Within GGA-PBE, Ge1 Si2 Ta2 Zr1 [Cmmm] (at a pressure of 15 GPa) is found to have a cell volume per atom of 15.6 Å3/atom. Within r²SCAN+rVV10, Ga4GeTe7 [P-3m1] is found to have a density of states N(E) averaged over approximately EF ± 0.4 eV of 0.375 states/eV per atom. the lanthanum zinc vanadium oxide La2ZnVO6 [P4/mmm] was studied in MACE-MPA-0 (machine-learned potential) (remark: without LO-TO splitting), where its top zone-centre optical mode equals 645 cm^-1. the manganese niobium oxide MnNbO4 [I-4m2] was studied in GGA-PBEsol (remark: doubtful: it includes the strain energy of another functional's geometry), where its ΔEf equals -2.25 eV/atom. Within rigid-ion Morse (force field), germanium(IV) oxide (GeO2) [Pccn] ((001) plane strained biaxially by +3%) is found to have a cell volume per atom of 17.2 Å3/atom. When unstrained GeO2 (P42/mnm) is measured, the volume is 9.21 Å³/atom (diffraction). Within GGA-PBEsol, elemental sulfur (S) [Pm-3m] is found to have a density of states N(E) averaged over approximately EF ± 0.2 eV of 0.443 states/eV per atom. Within PET-OMAD-S (machine-learned potential), w-boron nitride [P63mc] ((0001) plane strained biaxially by +0.75%) is found to have an elastic strain energy of 2.112 meV/atom and an average in-plane stress (tensile positive) of 7.553 GPa. beta-disodium disulfide ((0001) plane strained biaxially by +3%) was studied in CHGNet 0.3.0 (machine-learned potential), where its elastic strain energy equals 4.093 meV/atom and its average in-plane stress (tensile positive) equals 0.922 GPa. intermetallic IrCu [R-3m] was studied in GGA-PBE, where its density of states N(E) averaged over approximately EF ± 0.2 eV equals 1.231 states/eV per atom and its average vF equals 3.447 10⁵ m/s. Within GGA-PBEsol, ordered Sc0.8Ga0.2N [I4/m] (remark: doubtful) is found to have a conduction-band effective mass of 0.34 m₀. the palladium platinum telluride PdPtTe2 [P-3m1] was studied in PET-OMat-S (machine-learned potential), where its K0 equals 97 GPa. Within PBE+D3, an atomically thin sheet of cupric telluride (CuTe) (ε_biax = +0.5% in plane) (remark: without LO-TO splitting) is found to have a top zone-centre optical mode of 196 cm^-1. Within GGA-PBE, B1 aluminium arsenide ((001) plane strained biaxially by -1.5%) is found to have a density of states N(E) averaged over approximately EF ± 0.2 eV of 0.375 states/eV per atom, an average vF of 7.456 10⁵ m/s, an elastic strain energy of 5.080 meV/atom and an average in-plane stress (tensile positive) of -3.073 GPa. Within LDA, Al1 O8 Si2 Ta1 [I-4m2] is found to have a density of 5.676 g/cm^3, an average nearest-neighbor distance of 1.677 Å, a lattice constant a of 6.219 Å, a unit cell dimension c of 5.931 Å and an Al-site bond length averaged over the 8 nearest neighbours of 2.090 Å. CoCu3 [Cmmm] (+3% biaxial strain in the (001) plane, other dimensions held) was studied in GGA-PBE, where its maximum site-projected spin moment equals 1.489 μ_B. intermetallic FeCo3PtNi3 [P4mm] was studied in EAM (force field), where its softest optical mode frequency at q = 0 (negative if unstable) equals 115.6 cm^-1. the hafnium vanadium carbide HfV4C3 [P63/mmc] was studied in PET-MAD-S 1.6 (machine-learned potential), where its ΔEf equals -0.51 eV/atom. Within rVV10, NbWS2Se2 [P-6m2] (at 1 GPa) is found to have a density of states N(E) averaged over approximately EF ± 0.2 eV of 0.492 states/eV per atom. GaAlNAs [Pmm2] (+1.5% uniaxial strain along [100], other dimensions held) was studied in r²SCAN, where its average nearest-neighbor distance equals 2.111 Å, its shortest As–X distance (X in the first shell) equals 2.358 Å and its longest As bond length in the first coordination shell equals 2.385 Å. β-elemental tantalum [P42/mnm] ((001) plane strained biaxially by -1%) was studied in GGA-PBE, where its density of states N(E) averaged over approximately EF ± 0.4 eV equals 0.885 states/eV per atom, its elastic strain energy equals 3.498 meV/atom and its average in-plane stress (tensile positive) equals -2.879 GPa. Within GGA-PBE, wurtzite zinc telluride [P63mc] is found to have a conduction-band effective mass of 0.08 m₀. When ZnTe (F-43m) is measured, the electron mass is 0.124 m_e (conduction band edge). Within PBE+D3(BJ), the tungsten vanadium sulfide W3VS8 [Pmm2] is found to have a ΔEf of -0.95 eV/atom. ordered Mg0.25Zn0.75Se [Cm] was studied in MACE-MPA-0 (machine-learned potential), where its K0 equals 53 GPa. Within GGA-PBE, β-trisilicon tetranitride (initial structure: P63) (remark: without LO-TO splitting) is found to have a top zone-centre optical mode of 1027 cm^-1. Measurements on it find a highest zone-centre phonon of 1045 cm⁻¹ (beta, ceramic, 300 K, micro-Raman). Within GGA-PBE, SnSi2 [I-4m2] is found to have a lattice constant a of 4.135 Å, a unit cell dimension c of 17.67 Å, a density of 3.846 g/cm^3 and an average nearest-neighbor distance of 2.511 Å. Ru2Pd2Si3Ge [Pm] was studied in PET-OMat-S (machine-learned potential), where its Hill shear modulus equals 86.15 GPa, its VRH-averaged elastic modulus E equals 222.1 GPa, its Poisson's ratio (Hill) equals 0.289, its polycrystalline longitudinal sound velocity equals 5.970 km s⁻¹, its aggregate shear-wave velocity VS equals 3.251 km s⁻¹ and its Debye temperature (elastic) equals 442.1 K. Within PET-OMat-S (machine-learned potential), ordered CoGe0.125Si0.875 [Pm] is found to have a ΔEf of -0.47 eV/atom. Within GGA-PBEsol, ordered LuGa0.5Al0.5O3 [Cm] (remark: doubtful) is found to have a harmonic mean of the directional hole effective masses of 1.842 m₀. Within GGA-PBE, Ga2AlAs3 [Imm2] is found to have a Hill shear modulus of 40.32 GPa and a VRH-averaged elastic modulus E of 99.72 GPa. An atomically thin sheet of Al1 Ge2 S5 Sb1 was studied in PW91, where its computed direct band gap equals 0.800 eV. Within GGA-PBEsol, tetragonal hafnium(IV) oxide (at a pressure of 8 GPa) is found to have a lattice constant a of 3.518 Å, a unit cell dimension c of 5.045 Å, a density of 11.19 g/cm^3, an average nearest-neighbor distance of 2.055 Å, a shortest O–X distance (X in the first shell) of 2.055 Å and a longest O bond length in the first coordination shell of 2.055 Å. In the lab, HfO2 (phase not stated) at ambient pressure shows a density of 10.01 g/cm³. Within LAK, ordered AlP0.6As0.4 [R3m] ((0001) plane strained biaxially by +4.5%) is found to have a computed direct band gap of 2.217 eV.